Simulation summary

K3H2F [No. 139] was studied in DFT-r2SCAN, where its V/N equals 20.9 Å3/atom.

Within DFT-r2SCAN, MoTi2 [No. 139] is found to have a V/N of 16.4 Å3/atom.

ordered Sn0.375Si0.125Ge0.5 [No. 8] (+3% uniaxial strain along [001]) was studied in PET-OMat-S (machine-learned potential), where its V/N equals 28.5 Å3/atom.

Al2Pt5Sc [No. 139] was studied in DFT-r2SCAN, where its V/N equals 15.1 Å3/atom.

Fr2PdH6 [Fm-3m] (at 3 GPa) was studied in DFT-PBEsol, where its V/N equals 17.4 Å3/atom.

Within rVV10, MoNbS3Se [No. 156] (-1.5% uniaxial strain along [11-20]) is found to have a V/N of 19.8 Å3/atom.

Within HSE12, PbMg2SiSb4 [No. 82] is found to have a V/N of 32.8 Å3/atom.

KNbO3 [Amm2] was studied in revTPSS, where its V/N equals 13.2 Å3/atom. Experiment gives it a volume of 12.94 Å³/atom (diffraction).

TiO [No. 189] was studied in r2SCAN-L, where its V/N equals 10.3 Å3/atom. When TiO (Fm-3m) is measured, the volume is 9.89 Å³/atom (diffraction).

KAgAlF6 [C2] was studied in SOGGA, where its V/N equals 15.8 Å3/atom.

cubic BP (+2% uniaxial strain along [110]) was studied in DFT-PBEsol, where its V/N equals 11.7 Å3/atom. When unstrained BP (F-43m) is measured, the volume is 11.77 Å³/atom (diffraction).

Within DFT (LDA), K2YO6I [Fm-3m] (+3% biaxial strain in the (001) plane) is found to have a V/N of 14.6 Å3/atom.